formula	space group	functional	remark	enthalpy of formation [eV per atom]	experimental value
GaIn2BN4	Pm	PET-OMat-S (machine-learned potential)	-	0.0	-
Nb2HfO6	P4_2/mnm, #136	r²SCAN	-	-3.1	-
Ti2CO	R-3m	GGA-PBEsol	doubtful: it includes the strain energy of another functional's geometry	-1.9	-
ordered Sn0.25Ge0.75	Cmcm, #63	PET-OMat-S (machine-learned potential)	-	0.0	-
B6N5Sb	R32	PET-OMat-S (machine-learned potential)	doubtful: it includes the strain energy of another functional's geometry	-0.3	-
GeBi4Te7	P-3m1	GGA-PBE	doubtful: it includes the strain energy of another functional's geometry	-0.2	formation enthalpy = -191 kJ/mol, or -0.165 eV/atom (quantitative DTA)
HfGeSiS6	P2, #3	MACE-MPA-0 (machine-learned potential)	-	-0.5	-
YZnSi	P-62m, #189	PET-OMat-S (machine-learned potential)	-	-0.6	-